First-principles data

Task: estimate the r2SCAN result for the (112̄0) surface plane of Zn₄MgS₄Se (R3m, no. 160) (3.9 Å film).
Answer: nearest-neighbor distance averaged over all atoms 2.264 Å, height difference between the highest and lowest nuclei in the film 2.482 Å and minimum distance between any two atoms 2.221 Å

Q: What does PBE+D3 give for the (112̄0) surface plane of AlInCu₂O₄ (P3̄m1, no. 164) (4.6 Å film)?
A: The ionization potential is 4.44 eV.

Task: estimate the PBEsol result for Hg substituting for Ga in Cu2InGaSe4 (I-4) (1 in 4) (remark: doubtful: it includes the strain energy of another functional's geometry).
Answer: energy of substitution 1.08 eV

Task: estimate the PBE+D3(BJ) result for PtSn₂SSe₅ (Cm, no. 8).
Answer: electron effective mass m* 0.37 m₀

Q: What does revTPSS give for MnVB (Fmmm, no. 69)?
A: The net spin moment is 0.20 Bohr magnetons per atom.

Q: What does RPBE give for a neutral Te vacancy (site 2 of 3) in Mg7SeTe6 (R-3m) (42-atom cell, from the pure elements) (remark: doubtful: it includes the strain energy of another functional's geometry)?
A: The formation energy is 3.13 eV.

Task: estimate the PBEsol result for the (001) surface plane of PdHfSi (Pnma, no. 62) (3.8 Å film).
Answer: surface formation energy 2.42 J/m2

Task: estimate the PBE result for a neutral Zn vacancy in ZnInAlO4 (R3m) (49-atom cell).
Answer: calculated largest energy gap near the Fermi level 1.815 eV and calculated gap between the highest occupied and lowest unoccupied levels 0.000 eV

Q: What does LDA give for the (101) surface plane of AuNa₂ (I4/mcm, no. 140) (8.7 Å film)?
A: The electron work function is 3.03 eV.

Task: estimate the PBE result for Au (Fm3̄m, no. 225).
Answer: Hill-averaged Poisson ratio 0.436, aggregate compressional wave velocity VP 3.017 km s⁻¹, transverse elastic wave velocity in the polycrystal 1.014 km s⁻¹, elastic Debye temperature θD 131.2 K and max. Γ phonon freq. (computed cell) 145.2 1/cm
Experiment gives it a Poisson's ratio of 0.42, a longitudinal speed of sound of 3.24 km/s (approximate), a transverse speed of sound of 1.176 km/s (298 K, quasi-isotropic) and a Debye temperature of 165 K (fcc, 0 K, calorimetric).

Q: What does PBE give for a neutral N vacancy (site 1 of 2) in Ta2N (P-31m) (27-atom cell)?
A: The average outward displacement of the defect's nearest neighbors is -0.004 Å and the maximum host-atom displacement is 0.020 Å.

Q: What does PBE+D3(BJ) give for an As substitutional on Se (site 1 of 2) in GaIn₃Se₂S₂ (R3m, no. 160) (1 in 8)?
A: The length of lattice vector a is 3.885 Å, the cell length c is 48.08 Å, the average of the 3 shortest interatomic distances from the doping site is 2.618 Å and the ΔV_atom/V_atom is -0.800 %.

Q: What does HSE06@PBE give for GaS (R-3m)?
A: The calculated lowest direct band-gap energy E_dir is 2.349 eV.
Experimentally, GaS (3-layer polytype, R-3m) has a band gap of 2.55 eV (film, room-temperature photoluminescence).

Q: What does PBE give for A15 Nb3Pt (Pm-3n) (remark: doubtful)?
A: The density of states N(E) averaged over approximately EF ± 0.4 eV is 1.036 states/eV per atom.

Q: What does HSE06@PBE give for a 2D sheet of MoWS₄ (Pmmn, no. 59) (2 layers)?
A: The EA is 3.74 eV.

Q: What does vdW-DF-cx give for AuBaAs (P6₃/mmc, no. 194)?
A: The calculated gap between the highest occupied and lowest unoccupied levels is 0.000 eV.

Q: What does PBE give for S substituting for P in zinc-blende AlP (F-43m) (1 in 27)?
A: The calculated largest energy gap near the Fermi level is 1.628 eV and the calculated gap between the highest occupied and lowest unoccupied levels is 0.000 eV.
In the lab, undoped AlP (F-43m) shows a band gap of 2.45 eV (300 K, indirect absorption edge).

Q: What does PET-OMAD-S (machine-learned potential) give for the (110) surface plane of NbP (I4₁md, no. 109) (10.6 Å film)?
A: The surface formation energy is 2.38 J/m2.

Q: What does PBE give for the (001) surface plane of Al₂CuMg (Cmcm, no. 63) (7.0 Å film)?
A: The density of states N(E) averaged over approximately EF ± 0.2 eV is 0.402 states/eV per atom.

Task: estimate the r2SCAN result for a 2D sheet of Hf₃S₃Te₂Se (P31m, no. 157) (1 layer).
Answer: EA 4.75 eV

Task: estimate the PBEsol result for a Zn substitutional on Au in A15 AuTi₃ (1 in 8).
Answer: density of states N(E) averaged over approximately EF ± 0.4 eV 1.080 states/eV per atom

Q: What does PBEsol give for a Sn substitutional on Mg (site 3 of 3) in ZnMgO₂ (Pm, no. 6) (1 in 6)?
A: The energy of substitution is 3.92 eV.

Task: estimate the PBE result for the (0001) surface plane of Mo₃NaS₃ (P6₃/m, no. 176) (4.4 Å film).
Answer: surface formation energy 0.95 J/m2

Q: What does HSE06@PBE give for the (100) surface plane of ferroelectric orthorhombic HfO₂ (10.4 Å film)?
A: The calculated lowest direct band-gap energy E_dir is 5.940 eV.
Experiment gives bulk HfO2 (monoclinic, P21/c) a smallest direct gap of 5.61 eV (powder, 300 K, diffuse reflectance).

Task: estimate the LDA result for the (111) surface plane of Fe₃Ge (Pm3̄m, no. 221) (4.1 Å film) (remark: doubtful: it includes the strain energy of another functional's geometry).
Answer: surface formation energy 2.08 J/m2

Q: What does PET-MAD-S 1.6 (machine-learned potential) give for the (100) surface plane of cubic GeTe (Fm3̄m, no. 225) (12.0 Å film) (remark: doubtful: the cell's symmetry or starting geometry may have kept it from a lower structure)?
A: The surface formation energy is 0.08 J/m2.

Q: What does PBE give for the (010) surface of monoclinic ZrO2 (P21/c) (7.9 Å film)?
A: The surface formation energy is 2.19 J/m2.
When ZrO2 (monoclinic, P21/c) is measured, the mean surface energy is 3.4 J/m² (surface enthalpy, anhydrous surface, averaged over facets, calorimetry on nanoparticles).

Task: estimate the PBEsol result for a N substitutional on C in LiC (Immm, no. 71) (1 in 16).
Answer: energy of substitution -0.81 eV

Task: estimate the PBE result for TiW2CN2 (P-6m2).
Answer: density of states N(E) averaged over approximately EF ± 0.4 eV 0.239 states/eV per atom

Q: What does HSE06 give for the (11-20) surface of wurtzite CdS (P63mc) (8.4 Å film)?
A: The EA is 3.92 eV.
When CdS (P63mc) is measured, the electron affinity is 4.5 eV.

Q: What does PBE give for InSc₇N₈ (C2/m, no. 12)?
A: The VRH shear modulus G is 140.2 GPa and the isotropic Young's modulus in the Voigt–Reuss–Hill (VRH) scheme is 338.7 GPa.

Q: What does PBE+D3(BJ) give for an As substitutional on Se (site 1 of 3) in Mo₂Se₃Te (Pmm2, no. 25) (16.7% As)?
A: The length of lattice vector a is 3.349 Å, the lattice parameter b is 12.63 Å, the cell length c is 5.791 Å, the average of the 3 shortest interatomic distances from the doping site is 2.539 Å and the ΔV_atom/V_atom is -2.308 %.